{"compound": "Ca2GaSe5Tm", "space_group": "Cmc2_1", "method": "hybrid DFT (HSE06)", "remark": "4f levels left out", "calculated smallest direct band-gap energy E_g,dir [eV]": 2.32}
{"compound": "AlBrTe", "space_group": "Pnnm", "method": "r²SCAN+rVV10", "mass density [g cm⁻³]": 4.09, "decomposition energy (negative if stable) [meV per atom]": -24, "crystal binding energy relative to isolated atoms [eV per atom]": 3.45}
{"compound": "Mg5Pt3", "space_group": "C2/m", "method": "r²SCAN, for its lowest face", "surface formation energy per unit area [J m-2]": 1.04, "workfunction ϕ [eV]": 3.85}
{"compound": "Sc3Au5", "space_group": "P4/mmm", "method": "DFT (r2SCAN)", "bulk modulus [GPa]": 126}
{"compound": "CaP2Rh3", "space_group": "C2/m", "system": "(11-3)-oriented surface", "method": "DFT (r2SCAN)", "E_vac − E_F [eV]": 4.14}
{"compound": "defect chalcopyrite Al2HgTe4", "method": "hybrid DFT (HSE06)", "calculated smallest direct band-gap energy E_g,dir [eV]": 1.96}
{"compound": "Al2Mg3Se6", "space_group": "R-3m", "method": "r²SCAN+rVV10", "formation energy [eV per atom]": -1.25}
{"compound": "TcTi3Zn2", "space_group": "P4/mmm", "method": "DFT (r2SCAN)", "bulk modulus [GPa]": 143}
{"compound": "ZnGa2GeN4", "space_group": "I-42m", "measured": "ZnGa2GeN4 (alloy, P63mc): band gap = 3.02 eV", "method": "DD-r²SCANH with spin-orbit coupling", "calculated energy band gap [eV]": 3.38}
{"compound": "Ti4SnO10", "space_group": "P-1", "system": "gap: HSE06, wavelength: 589, thickness: 500", "method": "r²SCAN+rVV10 with independent particles and HSE06's gap, where absorption reaches 1 per μm", "remark": "0.54 eV above the gap", "absorption onset (α = 1 μm⁻¹) [eV]": 4.00}
{"compound": "Mg7PbS24Zn16", "space_group": "Pm", "system": "(12-1)-oriented surface", "method": "DFT (r2SCAN)", "surface formation energy [J m-2]": 0.49}
{"compound": "CuGeTi", "space_group": "Pnma", "system": "(112)-oriented surface", "method": "DFT (r2SCAN)", "surface formation energy [J m-2]": 1.67}
{"compound": "AlIn2N3", "space_group": "Cmc2_1", "system": "Mg at an interstitial site", "method": "DFT (r2SCAN)", "remark": "may include the filling of a band", "binding energy of an extra magnesium atom to the host lattice [eV]": -3.09, "insertion voltage for a single Mg atom [V]": -1.54}
{"compound": "Gd3Hg5", "space_group": "Cmcm", "system": "(111) surface", "method": "DFT (r2SCAN)", "remark": "on (111), with the saddle 0.04 eV below the gas", "E_a(NH3(g) dissociative adsorption, r2SCAN) [eV]": 0.00}
{"compound": "perovskite CaO3Ti", "space_group": "Pnma", "measured": "band gap = 3.4 eV (n-type)", "method": "GLLB-SC", "electronic band gap (DFT, GLLB-SC) [eV]": 4.58}
{"compound": "Bi11F36Pb", "space_group": "C2", "method": "r²SCAN0", "remark": "the magnetic order is undecided", "largest atom-resolved magnetic moment [μB]": 0.21, "magnetic polarization J [T]": 0.02}
{"compound": "PtSnZr6", "space_group": "Pm-3", "method": "DFT (r2SCAN)", "bulk modulus [GPa]": 118}
{"compound": "beta-Au7Ga2", "method": "DFT (r2SCAN)", "magnetization M [Bohr magnetons per atom]": 0.00}
{"compound": "Zr3RhS", "space_group": "Cmcm", "system": "(010) surface", "method": "DFT (r2SCAN)", "surface formation energy [J m-2]": 1.44}
{"compound": "AsCuIn2Te2", "space_group": "I-4m2", "system": "(001)-oriented surface", "method": "the study of adsorption in HSE06 (starting from r²SCAN+rVV10's structures)", "HSE06 adsorption energy of H [eV]": 1.40}
{"compound": "CaSnSr", "space_group": "Pnma", "system": "without spin polarization", "method": "DFT (r2SCAN)", "formation energy [eV per atom]": -0.71}
{"compound": "AgGaS3Zn", "space_group": "I-42d", "system": "(110)-oriented surface", "method": "r²SCAN+rVV10", "E_vac − E_VBM (semilocal DFT) [eV]": 6.06, "electron affinity (semilocal DFT) [eV]": 4.31}
{"compound": "ordered ZnTe0.8Se0.2", "space_group": "I-4", "method": "hybrid DFT (HSE06)", "calculated energy band gap [eV]": 2.27}
{"compound": "B6Co23", "space_group": "Fm-3m", "measured": "volume = 9.87 Å³/atom (diffraction)", "method": "DFT (r2SCAN)", "atomic volume [Å3/atom]": 9.6}